Within GGA-PBEsol, Mg3Zn2O5 in C2/m is found to have an elastic-constant Debye temperature TD of 689.0 K. Within SevenNet-0 (machine-learned potential), Mg2Cd2CaZnO6 in Cm is found to have an elastic-constant Debye temperature TD of 338.0 K. MoIrO4 in P2_1/c was studied in PET-OMat-S (machine-learned potential), where its elastic-constant Debye temperature TD equals 469.0 K. Within r²SCAN, AlCo in P4/mmm is found to have an elastic-constant Debye temperature TD of 676.1 K. As measured, AlCo (Pm-3m) has a Debye temperature of 630 K (calorimetric, adiabatic low-temperature calorimetry). Al2Cl5F in I4/mmm was studied in SevenNet-l3i5 (machine-learned potential), where its elastic-constant Debye temperature TD equals 445.1 K. Within r2SCAN+D3(BJ)-ATM, In4P2AsSb in Pmm2 is found to have an elastic-constant Debye temperature TD of 257.1 K. Within PET-OMat-S+D3(BJ) (machine-learned potential), K4SeS in P4/mmm is found to have an elastic-constant Debye temperature TD of 201.4 K. In2Te5 in I4/m was studied in GGA-PBEsol, where its elastic-constant Debye temperature TD equals 160.1 K. Within SevenNet-l3i5+D3(BJ) (machine-learned potential), HfZrGeSiO8 in Pm is found to have an elastic-constant Debye temperature TD of 617.2 K. Hg2ZnS3 in Imm2 was studied in Stillinger-Weber (force field), where its elastic-constant Debye temperature TD equals 206.9 K. Within PET-OMAD-S (machine-learned potential), GeSi2C2Sn in Cm is found to have an elastic-constant Debye temperature TD of 509.0 K. Within GGA-PBE, Cd4TeSe3 in P-43m is found to have an elastic-constant Debye temperature TD of 175.4 K. Mg2SiGeO6 in R3 was studied in rigid-ion Morse (force field), where its elastic-constant Debye temperature TD equals 714.0 K. Within PET-OMAD-S (machine-learned potential), LaRu3SiGe in P6_3/mmc is found to have an elastic-constant Debye temperature TD of 375.4 K. Within EAM (force field), Co3Ag in Pm-3m is found to have an elastic-constant Debye temperature TD of 343.3 K. Within SevenNet-0 (machine-learned potential), Mg3CoSi2O8 in Pmc2_1 is found to have an elastic-constant Debye temperature TD of 594.6 K. Within PET-MAD-S 1.6 (machine-learned potential), Cd2InSbS4Br2 in Cm is found to have an elastic-constant Debye temperature TD of 175.7 K. Si4C2SnGe in I-4 was studied in DFT-LDA, where its elastic-constant Debye temperature TD equals 601.0 K. Within PBEsol+D3(BJ), Zn3CdS4 in P-43m is found to have an elastic-constant Debye temperature TD of 298.4 K. Within MACE-MPA-0+D3(BJ) (machine-learned potential), InAl2GaO6 in R3 is found to have an elastic-constant Debye temperature TD of 655.6 K. SiGe3 in P-4m2 was studied in PET-OMat-S (machine-learned potential), where its elastic-constant Debye temperature TD equals 380.4 K. Within GGA-PBEsol, Ta2WRu in P4/mmm is found to have an elastic-constant Debye temperature TD of 335.8 K. Within r²SCAN, In6SbAs4P in Cm is found to have an elastic-constant Debye temperature TD of 244.2 K. YPtZn in I4mm was studied in GGA-PBEsol, where its elastic-constant Debye temperature TD equals 214.0 K. Si3C5 in P-43m was studied in GGA-PBEsol, where its elastic-constant Debye temperature TD equals 1280 K. SnSiO4 in I4_1md was studied in GGA-PBEsol, where its elastic-constant Debye temperature TD equals 623.8 K. Within MACE-MPA-0+D3(BJ) (machine-learned potential), Mg3CdZn4O8 in P3m1 is found to have an elastic-constant Debye temperature TD of 397.1 K. Within MACE-MPA-0 (machine-learned potential), Co4HfZrGe4 in Cmmm is found to have an elastic-constant Debye temperature TD of 373.1 K. Y2ScInN4 in P4mm was studied in GGA-PBEsol, where its elastic-constant Debye temperature TD equals 580.8 K. Within DFT-LDA, In2AlGaSb4 in Pm (remark: doubtful) is found to have an elastic-constant Debye temperature TD of 226.2 K. Within PET-MAD-S 1.6 (machine-learned potential), Ga2SbP in P-4m2 is found to have an elastic-constant Debye temperature TD of 312.9 K. Within r²SCAN, CsRbPtI6 in F-43m is found to have an elastic-constant Debye temperature TD of 101.4 K.